Calculated properties

rhombohedral Mg2Pd3As (R-3m) / SevenNet-0 (machine-learned potential) / volume per atom 17.3 A^3/atom
LaLuCu2O2Se2 (P4mm), +1% biaxial strain in the (100) plane / r2SCAN meta-GGA / volume per atom 17.2 A^3/atom
cubic calcium metagermanate perovskite (Pm-3m) / rigid-ion Morse (force field) / volume per atom 10.5 A^3/atom [experiment: CaGeO3 (Pnma): volume 10.32 Å³/atom (diffraction)]
SrZn2Cl4F2 (C2/m) / SevenNet-0+D3(BJ) (machine-learned potential) / volume per atom 21.4 A^3/atom
tetragonal NaGaTe2 (I-42d) / TPSSh / volume per atom 34.2 A^3/atom
trigonal TiSi5C6 (P3m1) / DFT (PBEsol) / volume per atom 10.8 A^3/atom
trigonal HgCd3S2Te2 (P3m1) / Stillinger-Weber (force field) / volume per atom 29.1 A^3/atom
tetragonal Lu10CuAu (I4/mmm), -1.2% uniaxial deformation along [001] / HSE06 hybrid DFT / volume per atom 27.7 A^3/atom
PbBi2HfO6 (R3) / r2SCAN meta-GGA / volume per atom 15.7 A^3/atom
rhombohedral In4AlSb5 (R3m) / DFT (PBEsol) / volume per atom 33.5 A^3/atom
trigonal SrMg2As2 (P-3m1) / DFT-LDA / volume per atom 23.9 A^3/atom
orthorhombic SnSiC (Imm2) / vdW-DF-cx / volume per atom 17.2 A^3/atom